DFT results

iron disilicide (space group P4/mmm, no. 123), -2% uniaxial strain along [001] by HSEsol (remark: without LO-TO splitting) → highest Γ-point phonon frequency 629 cm⁻¹
C4CrHfSi2 (space group P3m1, no. 156) by HSE06 (remark: without LO-TO splitting) → highest Γ-point phonon frequency 880 cm⁻¹
Ba3In2O6 (space group I4/mmm, no. 139), +2% biaxial strain in the (110) plane, other dimensions held by PBEsol (remark: without LO-TO splitting) → highest Γ-point phonon frequency 532 cm⁻¹
Au2Br6Ru (space group R-3, no. 148), on the lattice of Ag2RuBr6 by r²SCAN+rVV10 (remark: without LO-TO splitting) → highest Γ-point phonon frequency 226 cm⁻¹
Zr2CuSn (space group P4/mmm) by SevenNet-l3i5 (machine-learned potential) (remark: without LO-TO splitting) → highest Γ-point phonon frequency 197 cm⁻¹
Ga2O5Zn2 (space group R3m, no. 160) by HSE06 (remark: without LO-TO splitting) → highest Γ-point phonon frequency 681 cm⁻¹
plattnerite (plumbic oxide), +1.5% biaxial strain in the (110) plane by LDA (remark: without LO-TO splitting) → highest Γ-point phonon frequency 624 cm⁻¹; vs expt.: unstrained PbO2 (P42/mnm): highest zone-centre phonon 653 cm⁻¹ (Raman)
In4N3P (space group Cm, no. 8) by PBEsol (remark: without LO-TO splitting) → highest Γ-point phonon frequency 507 cm⁻¹
Mn5SSe3Te (space group R3m, no. 160) by SevenNet-l3i5 (machine-learned potential) (remark: not the ground state; without LO-TO splitting) → highest Γ-point phonon frequency 280 cm⁻¹
AlGaNa2S4 (space group I-42m, no. 121) by PBEsol (remark: without LO-TO splitting) → highest Γ-point phonon frequency 453 cm⁻¹
CsH2NaPd (space group I4mm, no. 107), +0.75% biaxial strain in the (001) plane by r2SCAN (remark: without LO-TO splitting) → highest Γ-point phonon frequency 1758 cm⁻¹
HfTeH2 (space group R-3m) by rev-vdW-DF2 (remark: without LO-TO splitting) → highest Γ-point phonon frequency 1290 cm⁻¹
HfS4Sr2 (space group I4/mmm, no. 139) by LDA (remark: without LO-TO splitting) → highest Γ-point phonon frequency 419 cm⁻¹
TlBiS2 (space group R3m), on the lattice of TlBiSe2 by PET-OMat-S (machine-learned potential) (remark: without LO-TO splitting) → highest Γ-point phonon frequency 219 cm⁻¹
In5P2As2Sb (space group Cm) by PET-OMAD-S (machine-learned potential) (remark: without LO-TO splitting) → highest Γ-point phonon frequency 310 cm⁻¹
Se2Te (space group C2, no. 5), -0.8% uniaxial strain along [010] by optB86b-vdW (remark: doubtful: it relaxed to a cell whose proportions differ from the given one's by over 8%; without LO-TO splitting) → highest Γ-point phonon frequency 169 cm⁻¹
AgSr2 (space group Pnnm, no. 58), at 2 GPa by AM05 (remark: without LO-TO splitting) → highest Γ-point phonon frequency 159 cm⁻¹
Fe2YZn (space group R3m, no. 160) by PBEsol (remark: without LO-TO splitting) → highest Γ-point phonon frequency 319 cm⁻¹
O6Sr3Y2 (space group I4/mmm, no. 139) by PBEsol (remark: without LO-TO splitting) → highest Γ-point phonon frequency 619 cm⁻¹
In4P3Sb (space group R3m, no. 160), on the lattice of In4As3Sb by PET-OMat-S (machine-learned potential) (remark: without LO-TO splitting) → highest Γ-point phonon frequency 274 cm⁻¹
CuNb4 (space group C2/m, no. 12) by HSE06 (remark: without LO-TO splitting) → highest Γ-point phonon frequency 217 cm⁻¹
carbon ditelluride (space group R-3c, no. 167) by PET-OMAD-S+D3(BJ) (machine-learned potential) (remark: without LO-TO splitting) → highest Γ-point phonon frequency 1009 cm⁻¹
4H-stannic sulfide, +5.4% shear strain between [0001] and [1-100] by r²SCAN+D3(BJ) (remark: without LO-TO splitting) → highest Γ-point phonon frequency 363 cm⁻¹; vs expt.: unstrained SnS2 (P-3m1): highest zone-centre phonon 339 cm⁻¹ (single crystal, room-temperature far-infrared reflectivity)
vacancy-ordered double perovskite rubidium hexachlorostannate(IV), +2% uniaxial strain along [001], other dimensions held by r2SCAN (remark: without LO-TO splitting) → highest Γ-point phonon frequency 306 cm⁻¹; vs expt.: Rb2SnCl6 (Fm-3m): highest zone-centre phonon 318 cm⁻¹ (at room temperature, by Raman spectroscopy, on small crystals)